Simulation summary

Compound & Space group & Case & Method & Remark & Result & experimental value \\
\hline
ZrSnS4 & P2/m & sheet, 2 layers & PBEsol & - & conduction band minimum below the vacuum level 6.40 eV & - \\
Al₂GaPAs₂ (1 0 0) & #44 & 4.0 Å thin film & PBE & - & conduction band minimum below the vacuum level 3.66 eV & - \\
Al₁₃Os₄ & #2 & Sn incorporated on the Al sublattice (SnAl) (site 7 of 7), sublattice concentration 1/26 & SevenNet-l3i5 (machine-learned potential) & - & substitution energy E_sub 1.34 eV & - \\
TaNb3 & Fm-3m & (110) surface, 7.0 Å film & PBE & - & DOS near EF (about ±0.2 eV) 1.394 states/eV per atom & - \\
PdAg3 & I4/mmm & (100) surface, 8.2 Å film & PET-OMAD-S (machine-learned potential) & - & surface energy σ 1.29 J/m^2 & - \\
TaOs₂Al & #225 & - & PBEsol & - & DOS near EF (about ±0.2 eV) 0.056 states/eV per atom & - \\
HZO & #115 & neutral Hf antisite on the Zr site (HfZr), 24 atoms per supercell & r2SCAN & - & average nearest-neighbor outward relaxation at the defect site -0.023 angstrom; greatest distance moved by any host atom 0.024 angstrom & - \\
boron arsenide & #194 & isolated sheet, 2 layers thick & rVV10 & - & valence band maximum below the vacuum level 5.05 eV & - \\
chalcopyrite copper gallium diselenide (1 1 0) & #122 & 5.9 Å thin film & LDA & - & valence band maximum below the vacuum level 5.51 eV & - \\
face-centered cubic lithium (0 0 1) & - & 8.6 Å thin film & LDA & - & DOS near EF (about ±0.2 eV) 0.515 states/eV per atom & - \\
Sr₄Li₄AlSn₃ & #156 & - & SevenNet-l3i5 (machine-learned potential) & - & polycrystalline shear modulus in the Voigt-Reuss-Hill approximation 13.96 GPa; Young's modulus (Voigt–Reuss–Hill average) 35.61 GPa; highest zone-center phonon frequency of the computed cell 293.2 cm-1; mixing energy relative to SrLiSn and SrLiAl in the P63/mmc structure -6.972 meV atom⁻¹; Poisson's ratio (Voigt–Reuss–Hill average) 0.275; longitudinal wave velocity of the polycrystalline aggregate 3.506 km s⁻¹ & - \\
Ge3Si3N8 & Cc & C substituting for N (site 1 of 8), 1 in 16 & HSE06@PBE & - & calculated gap between the highest occupied and lowest unoccupied levels 2.286 eV; M_tot per cell 1 Bohr magnetons; highest spin magnetic moment among all atomic sites 0.251 Bohr magnetons & - \\
PtPdSe₄ (0 0 1) & #14 & 5.9 Å thin film & HSE06@PBE & - & conduction band minimum below the vacuum level 4.13 eV & - \\
In₃PAsSb & #156 & - & PBEsol & - & formation energy from the elements -0.12 eV/atom & - \\
K₃RbNi₂O₄ & #38 & - & SevenNet-0+D3(BJ) (machine-learned potential) & - & isotropic aggregate VS 2.103 km s⁻¹; Debye temperature from elastic constants 255.6 K & - \\
ZrTi (101̄0) & #164 & 10.5 Å thin film & optB86b-vdW & - & DOS near EF (about ±0.2 eV) 1.506 states/eV per atom & - \\
K2AlF5 & P4/mmm & - & PBE & - & volume per atom 16.8 Å3/atom & volume = 16.45 Å³/atom (diffraction) \\
Hg₂SeTe & #160 & neutral Te vacancy (VTe), 28 atoms per supercell & PBE & - & calculated widest band gap in the vicinity of the Fermi level 0.251 eV; calculated gap between the highest occupied and lowest unoccupied levels 0.053 eV & - \\
rutile tin dioxide (0 0 1) & #136 & 4.8 Å thin film & r2SCAN & doubtful: it includes the strain energy of another functional's geometry & surface energy σ 2.40 J/m^2 & - \\
LaY₃Al₄O₁₂ & #229 & - & r2SCAN & - & volume per atom 10.2 Å3/atom & - \\
TaWSi₄ (0 1 0) & #65 & 8.0 Å thin film & PW91 & - & calculated band gap Eg 0.00 eV & - \\
cesium tin(IV) iodide double perovskite & - & - & PBE & - & a-axis lattice constant 12.04 angstrom; D_calc 4.358 g/cm3; average distance from each atom to its closest neighbor 3.210 angstrom; minimum interatomic distance 2.911 angstrom & a = 11.653 Å (powder, diffraction) \\
L10 NiPd (1 1 0) & - & 7.5 Å thin film & PBEsol & - & surface energy σ 2.10 J/m^2 & - \\
wurtzite SiGe (101̄0) & #186 & 16.9 Å thick hydrogen-passivated film & PBE & doubtful: it includes the strain energy of another functional's geometry & surface energy γ relative to the bulk crystal and gas-phase H₂ 0.224 J/m^2 & - \\
simple cubic germanium & - & neutral Ge vacancy (VGe), 32 atoms per supercell & r2SCAN & - & DOS near EF (about ±0.4 eV) 0.419 states/eV per atom & - \\
SrMg (1 1 0) & #221 & 8.9 Å thin film & PBE & - & average distance from each atom to its closest neighbor 3.559 angstrom; film thickness t from the outermost nuclear positions 5.928 angstrom; minimum interatomic distance 3.492 angstrom & - \\
Sc2InGaN4 & Pmm2 & - & PBEsol & - & ε∞ (isotropic average) 9.299; directionally averaged long-wavelength refractive index 3.049 & - \\
Y₃Si₂I & #164 & neutral Si vacancy (VSi), 24 atoms per supercell & PBEsol & - & DOS near EF (about ±0.4 eV) 0.400 states/eV per atom & - \\
LaTiAl4 & P6/mmm & (11-20) surface, 8.9 Å film & PBEsol & - & surface energy σ 1.23 J/m^2 & - \\
WSiC₂ (112̄0) & #160 & 4.6 Å thin film & PBEsol & - & DOS near EF (about ±0.2 eV) 0.441 states/eV per atom & - \\
FeMo3 & Fm-3m & - & SevenNet-0 (machine-learned potential) & - & highest zone-center phonon frequency of the computed cell 105.3 cm-1; mixing energy relative to Mo and Fe in the Im3̄m structure 138.7 meV atom⁻¹ & - \\
gallium phosphide & #156 & Zn incorporated on the Ga sublattice (ZnGa), doped at 1 in 18, biaxially strained by +0.75% in the (0001) plane & PET-OMat-S (machine-learned potential) & - & substitution energy E_sub 0.51 eV & - \\